{"formula": "TiWO5", "sg": "#38", "case": "+1.6% strain applied along the [010] axis", "xc": "BLYP", "volume [Å³/atom]": 13.7}
{"formula": "SiO2", "sg": "P6222", "experimental value": "volume = 13.23 Å³/atom (diffraction)", "xc": "DFT (PBE)", "volume [Å³/atom]": 14.0}
{"formula": "Ca3PCl3", "sg": "#221", "experimental value": "volume = 26.22 Å³/atom (diffraction)", "xc": "PET-OMAD-S+D3(BJ) (machine-learned potential)", "volume [Å³/atom]": 24.4}
{"formula": "SnCaHf2O6", "sg": "Pmm2", "case": "at 6 GPa", "xc": "SevenNet-0+D3(BJ) (machine-learned potential)", "volume [Å³/atom]": 13.5}